Compound, Space group, Case, Functional, Remark, Result, measured
cubic copper(II) ferrite, -, -, HSE06, -, computed minimum direct band gap 2.01 eV, -
antifluorite dicalcium silicide, -, -, r²SCAN, -, Eb (hydrogenic donor) 25.6 meV; donor Bohr radius 17.4 Å; effective static dielectric constant seen by a point charge 16.1, -
TaNiB, Pnma, -, r²SCAN, -, compression modulus 291 GPa, -
lithium bismuthate, R3̄, -, r²SCAN+rVV10, -, D_calc 7.19 g/cc; energy relative to competing phases 52 meV/atom; cohesive energy 3.89 eV atom⁻¹, -
Sr₁₆Hf₇PoO₃₂, P1̄, ISPIN = 1, PBE0, -, D_calc 6.47 g/cc, -
Y₂Ni₂O₇, Fd3̄m, -, HSEsol, -, net magnetic moment μ 0.00 Bohr magnetons per atom, -
LaNiIrGa2, P4/nmm, -, r²SCAN, -, D_calc 9.63 g/cc; energy relative to competing phases 24 meV/atom; cohesive energy 4.96 eV atom⁻¹; D(EF) 0.68 per eV per atom, -
Ag₈CdIn₇Te₈S₇I, P1, -, HSEsol, -, formation enthalpy -0.41 eV atom⁻¹, -
Sr₂Pd₂Pt, Immm, -, r²SCAN, -, shear modulus 28 GPa; elastic modulus 76 GPa, -
K₆Bi₂O(101̄1) surface, R3̄, -, r²SCAN+rVV10, -, γ_surf 0.30 J m-2, -
Gd₁₅CuSi₈O₄₀, P1, -, r²SCAN, -, compression modulus 134 GPa, -
Er5Pd2Cu2, I4/mmm, (109) surface, r²SCAN, -, work function 3.29 eV, -
MnAl₇F₂₄, P1̄, -, r²SCAN0, the magnetic order is undecided, net magnetic moment μ 0.12 Bohr magnetons per atom, -
magnesium metaphosphate, C2/c, -, r²SCAN, -, D_calc 2.86 g/cc; energy relative to competing phases -39 meV/atom; cohesive energy 5.43 eV atom⁻¹, MgP2O6 (amorphous): density 2.43 g/cm³ (melt-quenched glass)
Ag3Ni2O6, P63/mcm, -, r²SCAN, -, computed energy gap 0.00 eV, -
Sr₂Gd₅As₃Te₄, I4/mmm, -, r²SCAN, -, net magnetic moment μ 0.00 Bohr magnetons per atom, -
LiAgHgGeSe₄, I4̄, -, r²SCAN+rVV10, -, D_calc 5.82 g/cc; energy relative to competing phases 12 meV/atom; cohesive energy 3.03 eV atom⁻¹, -
PdInTe₄, P2/m, -, r²SCAN+rVV10, -, formation enthalpy -0.30 eV atom⁻¹, -
LiCr₄Mo(CO)₂₀(C₂HNF₂)₃(CN)F₂, P1, -, r²SCAN+rVV10, the magnetic order is undecided, net magnetic moment μ 0.06 Bohr magnetons per atom, -
Ag₄Cd₂Al₃, P6₃/mmc, -, r²SCAN, -, shear modulus 36 GPa; elastic modulus 95 GPa, -
cadmium metasilicate, P1̄, -, HSE06, -, computed minimum direct band gap 4.49 eV, "CdSiO3 (P21/c): band gap 5.1 eV (powder, 10 K, synchrotron UV-VUV luminescence excitation edge)"
CsBeSi₃P₅, C2/c, -, r²SCAN, -, formation enthalpy -0.45 eV atom⁻¹, -
MoTe₁₅O₄₈(022̄1) surface, R3̄, -, r²SCAN, may be polar, γ_surf 1.38 J m-2, -
Pd5Pb, P-3m1, -, r²SCAN, -, formation enthalpy -0.20 eV atom⁻¹, -
CsLaY₂F₁₀, I4/mmm, -, r²SCAN+rVV10, -, formation enthalpy -4.34 eV atom⁻¹, -
Ba4SrO5, I4/m, -, PBE0, -, net magnetic moment μ 0.00 Bohr magnetons per atom, -
Ba₃AuI₅(101̄0) surface, P6̄m2, another termination, r²SCAN+rVV10, -, γ_surf 0.35 J m-2, -
PdAsS, P2₁3, -, r²SCAN, -, V/N 17.9 Å^3/atom, volume 17.56 Å³/atom (diffraction)
BiMg2TaO6, R3, (10-14) surface, r²SCAN, -, γ_surf 1.10 J m-2, -
Cu₃Ru₄O₁₂, Im3̄, -, r²SCAN, -, largest local moment 1.13 μB; magnetization 0.41 T; unsigned degree of spin polarisation at EF 97 %; energy of the lowest non-ferromagnetic order relative to the ferromagnetic state 28 meV per magnetic atom, -
Ti₁₂Co₁₄Al₃₃, R3m, -, r²SCAN, -, formation enthalpy -0.48 eV atom⁻¹, -
Na₂MgSiTe₄(101) surface, I4̄, -, r²SCAN+rVV10, -, γ_surf 0.36 J m-2, -